First-principles data

ZrNbS3Te in P3m1, Al_Zr defect, 1/4 substitution by SevenNet-0 (machine-learned potential) (remark: doubtful: it includes the strain energy of another functional's geometry) => substitutional energy 1.12 eV
r-BN in R3m, sheet, 1 layer by HSE => IP 6.64 eV
rutile zinc fluoride in P4_2/mnm, (001) surface plane, 6.3 Å thick by HSE06@PBE => CBM depth below vacuum 3.74 eV
HfZrTi2O8 in P2, neutral O vacancy (site 1 of 4), 24-atom cell, from the pure elements by r²SCAN => E_form 6.33 eV
TiSSe in P3m1, sheet, 1 layer by vdW-DF2 => density of electronic states g(E) within roughly 0.2 eV on either side of the Fermi level 0.238 states/eV per atom
thortveitite-type indium disilicate by HSE06@PBE => theoretical band gap 4.70 eV
ordered Mg0.5Zn0.5O in Cm, (010) surface plane, 5.0 Å thick by HSE06@PBE => theoretical band gap 3.79 eV; vs lab value: Mg0.5Zn0.5O (alloy, P63mc): band gap = 4.5 eV (film)
GeLu2TiO6 in R3 by optB88-vdW => cell volume per atom 13.3 Å^3/atom
Al7InP3As2Sb3 in Pm by GGA-PBEsol => me* 0.29 m₀
TiWC2 in R-3m, (11-20) surface plane, 6.0 Å thick by LDA => density of electronic states g(E) within roughly 0.2 eV on either side of the Fermi level 0.435 states/eV per atom
Mg4S2SeTe in P3m1, (11-20) surface plane, 10.5 Å thick by GGA-PBEsol => mean NN distance 2.465 angstrom, slab thickness d between the centres of the outermost atoms 9.569 angstrom, minimum interatomic distance 2.352 angstrom
hafnium oxide (HfO2) in Pbca, (001) surface plane, 15.1 Å thick by GGA-PBEsol => surface energy σ 1.85 J m-2